First-principles data

We ran DFT (PBEsol) on alpha-LiFeO2-type LiInO₂ and found that its total (electronic + ionic) dielectric constant is 23.2.
When hexagonal tungsten molybdenum nitride WMo₂N₃ [P6̄m2, #187] is calculated with DFT (r2SCAN), the computed band gap Eg is 0.00 eV.
We ran DFT (PBE) on tetragonal YNbO₂S₂ [P4̄m2, #115] and found that its lowest ω_opt(Γ) (< 0 if imaginary) is -171.8 cm^-1.
When monoclinic hafnium niobium titanium oxide HfNb₂TiO₈ [Pm, #6] (under 8 GPa pressure) is calculated with MACE-MPA-0 (machine-learned potential), the average volume per atom is 11.6 Å³/atom.
When Cs2ZnS2O6 [R-3m] is calculated with MACE-MPA-0+D3(BJ) (machine-learned potential), the C44 is 15.65 GPa, the Poisson's ratio (Hill) is 0.337, the isotropic aggregate VP is 4.003 km/s, the polycrystalline transverse sound velocity is 1.984 km/s and the θD^el is 257.0 K.
When tetragonal strontium zirconium ruthenium oxide Sr₂ZrRuO₆ [P4/mbm, #127] (uniaxial strain ∥ [110]: +2%, transverse dimensions constant) is calculated with optB88-vdW, the electronic DOS in a window of about ±0.4 eV centered on the Fermi energy is 0.445 states/eV per atom, the E_strain is 3.989 meV per atom and the uniaxial normal stress (compression negative) is 4.802 GPa.
When ceria (CeO₂) is calculated with DFT (PBEsol), the E_form is -3.46 eV atom⁻¹. Measurements on it find a formation enthalpy of -1084 kJ/mol (298 K).
When WC-type MoN [P6̄m2, #187] (+2% axial strain in the [11̄00] direction) is calculated with DFT (PBEsol) (remark: without LO-TO splitting), the highest-frequency Γ mode without LO–TO splitting is 503 cm^-1.
We ran r²SCAN+rVV10 on Cu3Au-type VPt₃ and found that its total magnetic moment per atom is 0.33 μB/atom. When VPt3 (Pm-3m) is measured, the saturation moment per atom is 0.0253 μB (Cu3Au type, atomically ordered).
We ran PW91 on orthorhombic HfNb₇C₂N₆ [Pmm2, #25] and found that its electronic DOS in a window of about ±0.4 eV centered on the Fermi energy is 0.430 states/eV per atom.
We ran LDA (VWN) on Mo2S3Se [P-3m1] and found that its computed minimum vertical band gap is 0.949 eV.
When wurtzite AlAs (in the unit cell of GaAs) is calculated with DFT (LDA), the C33 is 160.4 GPa, the C44 is 31.92 GPa, the Poisson's ratio (Hill) is 0.287, the isotropic aggregate VP is 5.884 km/s, the polycrystalline transverse sound velocity is 3.214 km/s and the θD^el is 381.0 K. As measured, unstrained AlAs (F-43m) has a Poisson's ratio of 0.27, a longitudinal speed of sound of 5.7 km/s (approximate, derived from GaAs/AlAs superlattice line frequencies with elastic model, along growth axis, Raman folded acoustic phonons) and a Debye temperature of 416 K (single crystal).
When monoclinic hafnium zirconium titanium silicide HfZrTi₂Si₄ [Pm, #6] (+2.4% equibiaxial strain in (001)) is calculated with SevenNet-0 (machine-learned potential), the average volume per atom is 16.6 Å³/atom.
We ran DFT (r2SCAN) on CaTiO2Te [P3m1] and found that its average volume per atom is 16.5 Å³/atom.
We ran DFT (PBE) on rhombohedral lithium copper bismuth sulfide LiCuBi₂S₆ [R3, #146] and found that its E_form is -0.16 eV atom⁻¹.
We ran DFT (PBE) on cubic zirconium titanium oxide Zr₃TiO₈ [P4̄3m, #215] and found that its computed minimum vertical band gap is 3.456 eV.
When trigonal zirconium tungsten carbide ZrWC [P3m1, #156] is calculated with MS2, the electronic DOS in a window of about ±0.2 eV centered on the Fermi energy is 0.435 states/eV per atom and the mean Fermi velocity ⟨vF⟩ is 2.083 10⁵ m/s.
We ran DFT (PBE) on trirutile MgSb₂O₆ ((001) in-plane biaxial strain of +3%, no out-of-plane cell relaxation) and found that its computed band gap Eg is 0.63 eV. In experiments on unstrained MgSb2O6 (P42/mnm), the optical gap is 4.3 eV (powder, optical).
When orthorhombic tungsten titanium oxide WTiO₄ [Cmmm, #65] is calculated with LAK (remark: doubtful: it includes the strain energy of another functional's geometry), the E_form is -2.68 eV atom⁻¹.
When tetragonal La₇Fe₂Zn intermetallic [P4/mbm, #127] is calculated with DFT (PBE), the total magnetic moment per atom is 0.04 μB/atom.
When zinc-blende ZnS [F-43m] (-2% biaxial strain in the (111) plane) is calculated with GW (G0W0 from LDA), the computed band gap Eg is 3.21 eV. When unstrained ZnS (cubic, F-43m) is measured, the band gap is 3.68 eV (298 K).
We ran PW91 on orthorhombic TiTa intermetallic [Cmmm, #65] and found that its computed band gap Eg is 0.00 eV.
We ran rev-vdW-DF2 on monoclinic Ge₄SSe₃ [P2₁, #4] (+1.2% axial strain in the [010] direction) and found that its computed minimum vertical band gap is 0.987 eV.
We ran DFT (PBEsol) on a freestanding sheet of HfTiS₂Se₂ (strained +0.8% along both in-plane axes) and found that its computed band gap Eg is 0.00 eV.
When InAlSb2 [I-42d] (+3% biaxial strain in the (001) plane, other dimensions held) is calculated with DFT (PBEsol) (remark: without LO-TO splitting), the highest-frequency Γ mode without LO–TO splitting is 283 cm^-1.
We ran DFT (LDA) on tetragonal Hf₄CN₃ [I4/mmm, #139] and found that its electronic DOS in a window of about ±0.2 eV centered on the Fermi energy is 0.257 states/eV per atom.
We ran DFT (LDA) on tetragonal rubidium lithium barium selenide RbLi₂BaSe₄ [I4mm, #107] and found that its a-axis lattice constant is 4.064 Å, its cell length c is 23.42 Å, its volumetric mass density is 4.744 g cm⁻³ and its average distance from each atom to its closest neighbor is 2.780 Å.
When tetragonal cesium rubidium tantalum oxide Cs₂RbTaO₈ [I4̄2m, #121] is calculated with PW91 (remark: doubtful), the hole eff. mass (directional harmonic avg.) is 5.545 m_e.
We ran DFT (r2SCAN) on Sr2GaSbO6 [P4/mmm] (on the lattice of Ba2GaSbO6) and found that its C33 is 163.5 GPa, its C44 is 82.97 GPa, its Poisson's ratio (Hill) is 0.208, its isotropic aggregate VP is 6.221 km/s, its polycrystalline transverse sound velocity is 3.779 km/s and its θD^el is 525.0 K.
We ran DFT (PBE) on β-Ge₃N₄ [P6₃/m, #176] (-1% equibiaxial strain in (0001)) and found that its me* is 0.24 m_e.
When trigonal lanthanum scandium oxide LaScO₃ [P3m1, #156] is calculated with HSE03, the computed band gap Eg is 4.80 eV. Experiment gives LaScO3 (Pnma) a band gap of 6.0 eV (onset of optical conductivity).
We ran PET-OMat-S (machine-learned potential) on monoclinic CdMgSSe [Cm, #8] and found that its lowest ω_opt(Γ) (< 0 if imaginary) is 41.72 cm^-1.